monoclinic magnesium thiogallate (No. 15) by r2SCAN0 => theoretical direct gap Eg^dir 4.32 eV
spinel Cr2ZnSe4 by DFT (PBE) => lattice parameter along the a axis 10.593 Å; vs experiment: a = 10.443 Å (cubic)
ε-iron monosilicide (No. 198) by revTPSS => isotropic shear modulus 167 GPa, polycrystalline Young's modulus E 408 GPa, polycrystalline Poisson's ratio ν 0.224, elastic constant C11 451 GPa, elastic constant C12 145 GPa, elastic constant C13 145 GPa; vs experiment: shear modulus 116.5 GPa (ultrasonic interferometry with synchrotron X-rays), Young's modulus 310 GPa, C11 316.7 GPa (single crystal, 300 K), C12 105.8 GPa (single crystal, 6.5 K, ultrasonic pulse-echo)
cubic potassium manganese fluoride by PBE0 => theoretical Eg 5.87 eV
orthorhombic cerium nickel carbide CeNiC2 (No. 38) by DFT (r2SCAN) => formation energy per atom -0.34 eV per atom
CuAlTe2 (I-42d) by LAK => lattice parameter along the a axis 6.154 Å, cell parameter along the c axis 12.178 Å; vs experiment: a = 5.976, c = 11.8 Å (chalcopyrite, 298 K)
δ-Er2S3 (P21/m) by BEEF-vdW (remark: 4f levels left out) => theoretical direct gap Eg^dir 1.66 eV; vs experiment: band gap 2.58 eV (monoclinic, single crystal)
corundum-type Mg4Ta2O9 (P-3c1) by hybrid DFT (HSE06) => theoretical Eg 6.03 eV
cubic boron arsenide (No. 216) by DFT (PBE) (remark: without LO-TO splitting) => highest Γ-point phonon frequency 678 cm-1; vs experiment: highest zone-centre phonon 698 cm⁻¹ (zinc blende, single crystal, 294 K, Raman spectroscopy)
A-type cerium(III) oxide by DFT (r2SCAN) => volume per atom 15.7 A^3/atom; vs experiment: Ce2O3 (P321): volume 15.80 Å³/atom (diffraction)
monoclinic potassium tungstate (No. 12) by BEEF-vdW => formation energy per atom -2.29 eV per atom; vs experiment: formation enthalpy -2.3417 eV/atom (monoclinic, 298 K)
ErFeO3 orthoferrite by BLYP => formation energy per atom -2.53 eV per atom; vs experiment: formation enthalpy -2.903 eV/atom (298.15 K, solid-state electrochemical cells and DSC)